Computed values

When fluorite-type cobalt disilicide (+2.4% [111] uniaxial strain) is calculated with r²SCAN, the lowest optical-branch frequency at the BZ center (negative for an imaginary mode) is 321.5 1/cm. When Al2YLaO6 (space group R32) is calculated with GGA-PBE, the length of lattice vector a is 5.364 Å, the c lattice constant is 13.01 Å, the crystal density is 5.807 g/cc, the average nearest-neighbor distance ⟨dNN⟩ is 2.003 Å, the minimum first-shell distance around La is 2.409 Å and the maximum first-shell La–neighbour separation r_max is 2.409 Å. When unstrained In6Se7 (P21) is measured, the volume is 25.55 Å³/atom (diffraction). When In6Se7 (space group P21/m) ((001) biaxial strain, ε = +1.6%) is calculated with r²SCAN, the average volume per atom is 26.8 Å³/atom. We ran SevenNet-l3i5 (machine-learned potential) on Sr2TiN2F2 (space group I4/mmm) (at 10 GPa) and found that its average volume per atom is 13.9 Å³/atom. We ran LDA+SOC on ScBN2 (space group P3m1) and found that its calculated Eg is 1.94 eV. When AlNiCu2 (space group F-43m) is calculated with PET-OMat-S (machine-learned potential), the shear modulus (VRH average) is 33.89 GPa, the polycrystalline Young's modulus (Hill) is 94.57 GPa, the C11 is 151.9 GPa, the C12 is 149.3 GPa, the C44 is 106.9 GPa and the Poisson's ratio (Voigt–Reuss–Hill average) is 0.395. Experiment gives unstrained Ge (4-layer polytype, P63/mmc) a highest zone-centre phonon of 299 cm⁻¹ (powder, Raman). We ran SevenNet-l3i5 (machine-learned potential) on hexagonal-diamond germanium (space group P63/mmc) ((0001) biaxial strain, ε = +2.4%) (remark: without LO-TO splitting) and found that its highest optical phonon frequency at Γ is 215 1/cm. When InAlGa2As2Bi2 (space group Pm) is calculated with GGA-PBEsol, the ⟨dNN⟩ (Bi site, 4-fold coordination) is 2.762 Å. We ran r²SCAN on Al7PAs6 (space group R3) and found that its crystal density is 3.525 g/cc, its average nearest-neighbor distance ⟨dNN⟩ is 2.429 Å, its length of lattice vector a is 10.57 Å, its c lattice constant is 9.784 Å and its ⟨dNN⟩ (Al site, 4-fold coordination) is 2.446 Å. We ran GGA-PBE on WMoTi2CN (space group Imm2) ((001) biaxial strain, ε = +1%) and found that its maximum first-shell C–neighbour separation r_max is 2.160 Å and its strain component in the direction normal to (001) is -0.998 %. We ran GGA-PBE on VTaS5 (space group Pm) and found that its DOS near EF (about ±0.2 eV) is 0.622 states/eV per atom, its spin polarisation in the vicinity of the Fermi level is 26.20 % and its largest local spin magnetic moment μ_spin is 0.315 μ_B. We ran GGA-PBEsol on HfTi2CrN4 (space group Pmmm) ((001) biaxial strain, ε = +1%) and found that its average volume per atom is 9.8 Å³/atom. We ran GGA-PBE on InCuPt2 (space group P4/mmm) (+1% [100] uniaxial strain) and found that its c lattice constant is 3.816 Å, its crystal density is 14.84 g/cc, its average nearest-neighbor distance ⟨dNN⟩ is 2.785 Å, its minimum first-shell distance around Pt is 2.785 Å, its maximum first-shell Pt–neighbour separation r_max is 2.887 Å and its mean transverse strain ε_trans is -0.374 %. We ran GGA-PBEsol on ordered CdS0.75Te0.25 (space group P3m1) and found that its shear modulus (VRH average) is 15.27 GPa, its polycrystalline Young's modulus (Hill) is 41.88 GPa, its C11 is 76.40 GPa, its C12 is 46.58 GPa, its C13 is 39.28 GPa and its C33 is 86.21 GPa. When Sc2InGaSe6 (space group R3) is calculated with GLLB-SC, the electron effective mass is 0.49 mₑ. When PbK2As2 (space group Ibam) (at the lattice parameters of K2GeAs2) is calculated with GGA-PBE, the lowest optical-branch frequency at the BZ center (negative for an imaginary mode) is 50.16 1/cm. We ran GGA-PBEsol on rock-salt indium monotelluride (remark: without LO-TO splitting) and found that its highest optical phonon frequency at Γ is 90 1/cm. When MnCs2Te2 (space group Ibam) is calculated with GGA-PBEsol, the net magnetic moment μ is 1.00 μ_B/atom. When antifluorite magnesium germanide (space group Fm-3m) is calculated with LDA, the average volume per atom is 21.1 Å³/atom. When ordered Sn0.1Si0.4Ge0.5 (space group R3m) ((0001) biaxial strain, ε = -2%) is calculated with GGA-PBEsol, the length of lattice vector a is 3.911 Å, the c lattice constant is 49.57 Å, the crystal density is 4.509 g/cc, the average nearest-neighbor distance ⟨dNN⟩ is 2.403 Å, the minimum first-shell distance around Si is 2.371 Å and the maximum first-shell Si–neighbour separation r_max is 2.399 Å. Experiment gives CoCl2 (R-3m) an optical gap of 3.35 eV (single crystal, charge-transfer absorption edge). When CoCl2 (cobalt(II) chloride) (space group C2/m) is calculated with PBE+D2 (remark: not the ground state), the calculated Eg is 0.00 eV. We ran r²SCAN+SOC on In2Sc4N3Sb3 (space group P3m1) (remark: doubtful: it includes the strain energy of another functional's geometry) and found that its formation energy per atom is -0.70 eV/atom. When AlSb (F-43m) is measured, the volume is 28.86 Å³/atom (diffraction). When wurtzite AlSb (space group P63mc) is calculated with revPBE, the average volume per atom is 30.9 Å³/atom. We ran GGA-PBEsol on In5Ag4Au3 (space group Cm) ((010) biaxial strain, ε = -0.75%) and found that its average volume per atom is 19.5 Å³/atom. We ran r²SCAN on Ti3SrBa2O9 (space group Cmmm) ((001) biaxial strain, ε = +2%) (remark: doubtful) and found that its harmonic mean of the directional hole effective masses is 1.219 mₑ. We ran GGA-PBEsol on Mn2LuSi2 (space group I4/mmm) and found that its DOS near EF (about ±0.2 eV) is 0.514 states/eV per atom, its spin polarisation in the vicinity of the Fermi level is 0.40 % and its largest local spin magnetic moment μ_spin is 1.750 μ_B. When Sn8AuNi (space group C222) ((001) biaxial strain, ε = +2%) is calculated with optB88-vdW, the DOS near EF (about ±0.2 eV) is 0.430 states/eV per atom. When Zr2SrBaO6 (space group P4/mmm) ((110) biaxial strain, ε = -0.8%) is calculated with GGA-PBEsol, the electron effective mass is 0.48 mₑ. We ran GGA-PBEsol on ordered Si2.5Ge0.5C2 (space group Cm) ((001) biaxial strain, ε = +0.8%) and found that its length of lattice vector a is 10.88 Å, its unit cell dimension b is 3.182 Å, its c lattice constant is 8.023 Å, its crystal density is 3.589 g/cc, its average nearest-neighbor distance ⟨dNN⟩ is 1.948 Å and its minimum first-shell distance around Ge is 2.294 Å. When CsCl-type rhodium aluminide is calculated with GGA-PBEsol, the average volume per atom is 13.1 Å³/atom. When ordered Mg0.5Zn0.5Se (space group Cm) (+1.2% [001] uniaxial strain) is calculated with LDA, the harmonic mean of the directional hole effective masses is 0.340 mₑ. We ran PET-MAD-S 1.6 (machine-learned potential) on ordered Zr0.25Ti0.75Si2 (space group Amm2) and found that its average volume per atom is 14.8 Å³/atom.